Calculated properties

α-TeO2 in P41212 was studied in HSE, where its computed smallest valence-to-conduction band separation at the same k-point equals 4.26 eV. When it is measured, the smallest direct gap is 3.79 eV (alpha-TeO2 (paratellurite), powder, diffuse reflectance spectroscopy).
Within r²SCAN, BiPt3Se5 (bismuth platinum selenide) in P31c is found to have a density of 9.92 g/cm³, a decomposition energy (negative if stable) of 34 meV atom⁻¹, an E_coh of 3.95 eV/atom and a D(EF) of 0.23 per eV per atom.
H5Hf2SiW2 in P4/nmm was studied in r²SCAN, where its magnetization M equals 0.0 μ_B/atom.
AgTa2F12 (silver tantalum fluoride) in P-1 was studied in r2SCAN+rVV10, where its density equals 5.54 g/cm³, its decomposition energy (negative if stable) equals -9 meV atom⁻¹ and its E_coh equals 5.10 eV/atom.
Within r²SCAN, NiMnCl4 in Fdd2 is found to have a magnetization M of 0.0 μ_B/atom.
Within r2SCAN+rVV10, NaPd2AlO6 (sodium palladium aluminum oxide) in C2 is found to have a formation energy of -1.5 eV/atom.
CsYS2 in R-3m was studied in r²SCAN, where its volume equals 29 Å^3/atom.
Within optB86b-vdW, CsGaCl4 (cesium gallium chloride) in Pmn21 is found to have a computed smallest valence-to-conduction band separation at the same k-point of 4.40 eV.
the Li-Hf-Ir-Al compound Li2HfIr4Al in I41/amd was studied in GGA-PBE, where its volume equals 14 Å^3/atom.
I4S9V4 in P4/nmm (bands: r2scan) was studied in r²SCAN, where its bandwidth W of the frontier d manifold equals 0.63 eV, its largest hopping integral in the frontier d bands equals 0.119 eV, its electronic dimensionality from the connectivity of the dominant hopping integrals equals 2 and its spread in frontier d-orbital energies εd equals 0.00 eV.
Fe3Co4Si in Im-3m (transition: Curie) was studied in PBE linear response, mean field, where its mean-field TC from linear-response exchange parameters equals 1934 K.
Within r²SCAN, UBN in Cmcm is found to have a largest atom-resolved magnetic moment of 1.51 Bohr magnetons, a spontaneous magnetization of 0.00 T, a modulus of the electron spin polarization P(EF) of 0.0 % and an energy by which FM order is favored over the best competing order of -46 meV per magnetic atom.
Within r²SCAN, the Fe-W-Ga compound Fe2WGa in Fm-3m is found to have a magnetization M of 0.0 μ_B/atom.
Within r²SCAN, the U-Ir-Zn compound UIrZn in P-62m is found to have a volume of 19 Å^3/atom.
cubic perovskite CsCaCl3 in Pm-3m was studied in r²SCAN, where its volume equals 32 Å^3/atom.
Within GGA-PBE, Cs2MnSnTe4 (cesium manganese tin telluride) in Fddd is found to have a volume of 44 Å^3/atom. In experiments on it, the volume is 41.67 Å³/atom (diffraction).